DFT results

CdI2-type hafnium disulphide was studied in PBE+D3(BJ) (remark: without LO-TO splitting), where its top zone-centre optical mode equals 333 1/cm. In experiments on it, the highest zone-centre phonon is 340.2 cm⁻¹ (1T, 300 K, Raman scattering).

Within PBE, O10 P1 Ta1 V2 in P4 (remark: doubtful: it includes the strain energy of another functional's geometry) is found to have an E_form of -2.15 eV/atom.

Ag1 Li1 O6 Ta2 in R3 was studied in PBEsol, where its lattice constant a equals 5.344 Å, its length of lattice vector c equals 13.84 Å, its mass density equals 8.334 g/cc and its ⟨d_NN⟩ equals 1.998 Å.

Mg5 Se2 Te3 in C2/m (+3.38% shear, axes [100] and [010]) was studied in SCAN, where its computed lowest direct bandgap equals 1.359 eV.

Se1 Te3 W2 in P3m1 (under biaxial strain of -1.6% in the (0001) plane) was studied in PBE+D3(BJ), where its strain energy equals 6.901 meV per atom and its half-trace of the in-plane stress tensor (compression negative) equals -3.035 GPa.

Lu1 O6 Sc3 in R3 was studied in PBE, where its m_e* equals 1.96 m₀.

Within PET-OMat-S (machine-learned potential), Li3TaTe4 in Pm-3m is found to have a min. optical phonon freq. at Γ (imag. as negative) of -43.16 1/cm.

Ga1 Nd2 O6 Sc1 in P4/mmm (under 10 GPa) was studied in LDA, where its DOS at E_F equals 2.310 states/eV per atom, its near-E_F spin polarization equals 100 % and its largest single-site spin moment (m_max) equals 2.884 μB.